CsPbI3 in Cmcm by GGA-PBEsol => calculated energy band gap 2.3 eV
Ni₂SiS₄ in Fd3̄m by PBEsol+SOC => calculated energy band gap 0.0 eV
Ir3AgCu4 in Cm, -0.5% biaxial strain in the (001) plane by GGA-PBEsol => calculated energy band gap 0.0 eV
Sb₃Te₄ in R3̄m, at a pressure of 4.5 GPa by HSE06+D3(BJ) => calculated energy band gap 0.0 eV
BaAuAlF6 in P312, at 1.5 GPa by GGA-PBEsol => calculated energy band gap 1.5 eV
Na₂ZnGeTe₄ in I4̄ by vdW-DF-C09 => calculated energy band gap 1.2 eV
CaZnBiSb in I4/mmm by r²SCAN-L => calculated energy band gap 0.0 eV
Cs₂PbZn₂S₄ in C2/m, biaxially strained by -0.8% in the (001) plane by revPBE0 => calculated energy band gap 3.1 eV
Al₆N₅As in R3 by r²SCAN0 => calculated energy band gap 4.4 eV
CoAg₄Al₃ in R3m, AFM stacking of FM (0001) layers by GGA-PBEsol => calculated energy band gap 0.0 eV
C₄HN₅ in P2₁/c, biaxially strained by +0.8% in the (010) plane by MS-B86bl => calculated energy band gap 4.3 eV
SnSe in Pm-3m, on the lattice of SnTe by MS2 => calculated energy band gap 0.0 eV; vs experiment: unstrained SnSe (Pnma): band gap 0.88 eV (polycrystal, 95% dense, UV-Vis-NIR reflectance)